{"compound": "TiMoReSe6", "space_group": "Cm, no. 8", "system": "(010) biaxial strain, ε = -2.4%", "method": "rev-vdW-DF2", "cell volume per atom [A^3/atom]": 19.8}
{"compound": "Ti2Ni3Si4", "space_group": "P-3m1, no. 164", "method": "MACE-MPA-0 (machine-learned potential)", "cell volume per atom [A^3/atom]": 14.3}
{"compound": "Co3Pt2", "space_group": "P-3m1, no. 164", "method": "EAM (force field)", "cell volume per atom [A^3/atom]": 12.9}
{"compound": "MgGeO3", "space_group": "P21/m", "method": "PET-MAD-S 1.6+D3(BJ) (machine-learned potential)", "cell volume per atom [A^3/atom]": 11.9, "experimental value": "MgGeO3 (C2/c): volume = 10.88 Å³/atom (293 K, diffraction)"}